DFT results

When AuF2 (Cmce, orthorhombic) is calculated with BEEF-vdW (remark: doubtful: it relaxed to a cell whose proportions differ from the given one's by over 8%), the mean density of states in a window of roughly ±0.4 eV centred on E_F is 0.437 states/eV per atom.
We ran HSE06 on Hf2N2O (0 1 0) (P21/m, monoclinic) (5.1 Å thick film) and found that its average distance from each atom to its closest neighbor is 2.037 angstrom, its distance between the top and bottom atomic planes of the slab is 4.046 angstrom and its minimum nearest-neighbour distance is 1.895 angstrom.
When Rh2Ni (10-10) (P-3m1, trigonal) (9.1 Å thick film) is calculated with HSE06 (remark: doubtful: the run may have ended in a false, metastable or unconverged electronic or spin state), the work function φ is 4.6 eV.
When a (10-10) thin film of PbSnS2 (~8 Å slab cut parallel to {211} of the cubic parent structure, with Sr occupying the outermost Pb sites) is calculated with HSE06, the calculated direct band gap is 0.928 eV.
We ran HSE06 on Mg2Cd3Se3Te2 (R3m, rhombohedral) and found that its mean atomic volume is 31 Å³/atom.
We ran r2SCAN+rVV10 on a neutral vacancy on the Na sublattice in K2NaBP2 (C2/m, monoclinic) (36-site supercell) and found that its calculated widest band gap in the vicinity of the Fermi level is 2.199 eV and its calculated occupied-unoccupied gap is 0.000 eV.
We ran optPBE-vdW on La2Ir4InGa3 (P-4m2, tetragonal) and found that its mean density of states in a window of roughly ±0.4 eV centred on E_F is 0.488 states/eV per atom.
We ran PBEsol on Mg3YSc3 (P63/m, hexagonal) and found that its mean atomic volume is 24 Å³/atom.
We ran r2SCAN+rVV10 on a neutral vacancy on the Pt sublattice (site 1 of 3) in Sr2Pt4Ga3Sb (P-4m2, tetragonal) (30-site supercell, all Δμ = 0 relative to the elemental phases) (remark: doubtful: it includes the strain energy of another functional's geometry) and found that its defect formation energy is 1.4 eV.
When a (100) thin film of Ba2PtPd (thickness t ≈ 11 Å (ordered-cell indices), Ni substitution at the outermost Pd sites) is calculated with r2SCAN, the mean density of states in a window of roughly ±0.2 eV centred on E_F is 0.458 states/eV per atom.
When the (001) surface of MnAu2Sn6 (Immm) (14.3 Å film) is calculated with r2SCAN, the spin polarisation in the vicinity of the Fermi level is -8.09 % and the largest local spin magnetic moment μ_spin is 3.212 Bohr magnetons.
We ran PBEsol on RbNaPb2As2 (P3m1, trigonal) and found that its formation energy is -0.3 eV/atom.
We ran r2SCAN on BSiGeP (P-4, tetragonal) and found that its formation energy is -0.1 eV/atom.
We ran TASK on the (11-20) surface of HgSnSe (P3m1) (4.1 Å film) and found that its IP is 5.0 eV.
We ran HSE06 on Se substituting for P (site 4 of 6) in AlB2P3 (P3m1) (1 in 18) and found that its energy of substitution is 0.9 eV.
When BaMg2Ti2O7 (Cmm2) is calculated with r2SCAN, the formation energy is -3.2 eV/atom.
When the (100) surface of LaPtAuSi2 (P4/nmm) (6.5 Å film) is calculated with HISS+SOC (remark: doubtful: it includes the strain energy of another functional's geometry), the specific surface energy is 1.5 J/m2.
We ran r2SCAN on a (110) thin film of SrCaSn (t ≈ 11 Å, outermost Ca atoms replaced with Pb) and found that its electron affinity is 3.6 eV.
We ran HSE06 on the (100) surface of CdHgS2 (P-4m2) (6.2 Å film) and found that its average distance from each atom to its closest neighbor is 2.491 angstrom, its distance between the top and bottom atomic planes of the slab is 4.452 angstrom and its minimum nearest-neighbour distance is 2.459 angstrom.
We ran vdW-DF3-opt2 on Ba2PI (R-3m, rhombohedral) and found that its electron effective mass m* is 0.47 mₑ.
When a (001) film of MoCoNi2 (about 8 Å thick ({0001} on the underlying hexagonal axes), with Ag for the outermost Co) is calculated with PBEsol, the mean density of states in a window of roughly ±0.2 eV centred on E_F is 1.123 states/eV per atom.
When ScGe2 (Cmcm, orthorhombic) is calculated with optB86b-vdW, the calculated electronic band gap is 0.0 eV. In the lab, it shows a band gap of 0 eV (a metal, no gap).
We ran PBEsol on La2Mn2O3Se2 (I4/mmm) (remark: not the ground state) and found that its net spin moment is 0.9 μB per atom.
We ran HSE06 on a neutral vacancy on the Sc sublattice in ScNbCo4 (F-43m, cubic) (24-site supercell) and found that its mean density of states in a window of roughly ±0.4 eV centred on E_F is 0.747 states/eV per atom.
We ran PBEsol on Cu2FeSnS4 (1 0 0) (I-42m, tetragonal) (8.1 Å thick film) (remark: not the ground state) and found that its average distance from each atom to its closest neighbor is 2.224 angstrom, its distance between the top and bottom atomic planes of the slab is 7.761 angstrom and its minimum nearest-neighbour distance is 2.132 angstrom.
When Pd5Au2Al (I4/mmm, tetragonal) is calculated with GAM, the mean density of states in a window of roughly ±0.4 eV centred on E_F is 0.763 states/eV per atom.
When VCu3O6 (1 1 0) (Cmc21, orthorhombic) (13.2 Å thick film) is calculated with r2SCAN, the specific surface energy is 0.7 J/m2.
When the (11-20) surface of Hf4C2AsS (P-6m2) (5.0 Å film) is calculated with BEEF-vdW, the mean density of states in a window of roughly ±0.2 eV centred on E_F is 0.553 states/eV per atom.
We ran PBEsol on V substituting for Sc (13-fold site) in Sc5P4O (I4) (1 in 15) and found that its mean density of states in a window of roughly ±0.4 eV centred on E_F is 0.281 states/eV per atom, its spin polarisation in the vicinity of the Fermi level is 22.24 %, its total spin magnetic moment of the cell is 2.145 Bohr magnetons and its largest local spin magnetic moment μ_spin is 1.642 Bohr magnetons.
When vanadium incorporated on the Ge sublattice in α-PbO2-type GeO2 (1-in-8 replacement) is calculated with evGW0@r2SCAN, the calculated occupied-unoccupied gap is 2.412 eV.
We ran r2SCAN on a neutral Mn-on-Y antisite in BaYMnS4 (P21/m) (28-atom cell) and found that its mean density of states in a window of roughly ±0.4 eV centred on E_F is 0.262 states/eV per atom, its spin polarisation in the vicinity of the Fermi level is 95.92 %, its total spin magnetic moment of the cell is 20 Bohr magnetons and its largest local spin magnetic moment μ_spin is 4.253 Bohr magnetons.
We ran r2SCAN0 on a neutral Mg-on-Zn antisite (site 1 of 3) in MgCd2Zn3Te6 (Cm) (36-atom cell) and found that its calculated widest band gap in the vicinity of the Fermi level is 3.036 eV and its calculated occupied-unoccupied gap is 3.036 eV.